At the r2SCAN level, Ba3 Fe1 N5 W1 (Pnma) shows a volume of 21 Å³/atom. At the r2SCAN+rVV10 level, Si3As2S3 (P21/c) shows a volume of 22 Å³/atom. At the r2SCAN+U, by a search for non-collinear orders level, Hf2 Mo1 O6 (P-1) shows a net moment with spins free to turn of 2.00 μB per formula unit. At the r2SCAN level, Mn1 O1 S3 Sr2 (P1) shows a formation energy of -2.0 eV/atom. At the r2SCAN+DMFT at 600 K, paramagnetic level, Li1 O4 V1 Y1 (P-42_1m) (double counting: following, kelvin: 600) shows a paramagnet's largest lasting local moment along one axis by DMFT of 0.97 μB and a largest instantaneous local moment along one axis by DMFT of 1.53 μB. At the r2SCAN+rVV10 level, As1 Ga1 O6 Ti1 (Pnc2) shows a formation energy of -2.2 eV/atom. According to r2SCAN+rVV10, C3 Sb4 (C2/m) has a density of 5.75 g/cm³, an energy above competing phases of 9 meV/atom, a cohesive energy of 4.89 eV/atom and a states at Fermi level of 0.06 per eV per atom. At the PET-MAD, harmonic, on a structure that the potential relaxed and DFT didn't level, Ag1 Ba1 Mo1 P3 (Pm) shows a lowest optical phonon at Γ (negative if imaginary) by a learned potential of 10 cm⁻¹, a highest phonon at Γ without the LO shift by a learned potential of 463 cm⁻¹, a lowest phonon among the waves that double the cell (negative if imaginary) by a learned potential of 6 cm⁻¹, a most imaginary phonon (negative, or 0 if there is none) by a learned potential of 0 cm⁻¹, a top of the phonon spectrum by a learned potential of 464 cm⁻¹ and a mean phonon frequency by a learned potential of 202 cm⁻¹. According to r2SCAN, Ag1 Ni1 Pd2 (P4/mmm) (remark: the magnetic order is undecided) has a largest atomic moment of 1.08 μB, a magnetisation of 0.00 T, a size of the spin polarisation at Fermi level of 0.00 % and a lead of parallel spins over the best other order of -1 meV per magnetic atom. According to r2SCAN, the Mg1 N4 Zr3(100) surface (I4/mmm) has a work function of 2.1 eV. At the r2SCAN level, FePd2 (Cmcm) (no spin) shows a formation energy of 0.5 eV/atom. At the r2SCAN+rVV10 level, Ca3RhBi3 (Immm) shows a volume of 29 Å³/atom. According to r2SCAN+rVV10, NiAs-type cobalt monoselenide (P6_3/mmc) has a volume of 15 Å³/atom. In the lab, CoSe (P63/mmc) shows a volume of 15.12 Å³/atom (diffraction). According to r2SCAN+rVV10, Al1 Mo1 Nb1 O7 (P4_1) has a magnetic moment of 0.0 μB/atom. According to r2SCAN, Hf7VPd8InSn7 (F-43m) has a magnetic moment of 0.0 μB/atom. According to r2SCAN+U, Cu1 Ge4 O12 Yb2 (P-1) (remark: not an altermagnet) has a spin polarisation of a current along its best direction of 0.00 %, a largest altermagnetic splitting of 0.00 eV and a mean altermagnetic splitting of 0.000 eV. According to r2SCANh, Co3 Mn1 O14 Y4 (R-3m) has a magnetic moment of 0.0 μB/atom. According to r2SCAN+rVV10, LaSbTe3 (R3m) has a computed band gap of 0.9 eV. At the r2SCAN level, Al1 Ni2 Ti3 (Fd-3m) shows a bulk modulus of 154 GPa. According to r2SCAN, Co8 Fe3 Ga4 Hf1 (R-3m) has a bulk modulus of 193 GPa. According to r2SCAN+rVV10, Zn3O2(CO3) (P2/m) has a magnetic moment of 0.0 μB/atom. At the r2SCAN level, Cr1 Pa2 Si2 (C2/m) shows a volume of 19 Å³/atom. According to r2SCANh, NaGaH4 (I41/amd) has a computed least direct gap of 5.51 eV, a density of 2.07 g/cm³ and an energy above competing phases of 8 meV/atom. According to r2SCAN+rVV10, the Cr3 Mn2(103) surface (I4/mmm) has a surface energy of 2.1 J/m2. According to r2SCAN, the (01-15) surface of HfTi2C2 (R-3m) has a work function of 3.7 eV. At the r2SCAN level, Cu1 Hf1 O3 (P2_1) shows a volume of 12 Å³/atom. At the r2SCAN level, Ni1 Po1 Sb1 V2 (P-6m2) shows a density of 8.48 g/cm³, an energy above competing phases of 167 meV/atom, a cohesive energy of 3.85 eV/atom and a states at Fermi level of 0.92 per eV per atom. According to r2SCAN+U, Al2 O6 Ru1 V1 (P6_3/mmc) has a volume of 10 Å³/atom. According to r2SCAN+rVV10, Cl1 H2 N1 Rb2 (Cmcm) has a magnetic moment of 0.0 μB/atom. At the r2SCAN level, Mn3 P1 (I4/mmm) shows a formation energy of -0.3 eV/atom. According to r2SCAN+U, Cu3 O6 W1 (Pa-3) has a shear modulus of 60 GPa and a Young's modulus of 157 GPa. At the r2SCAN level, Ag1 I4 In1 (I-4) shows a density of 4.67 g/cm³ and a cohesive energy of 2.26 eV/atom.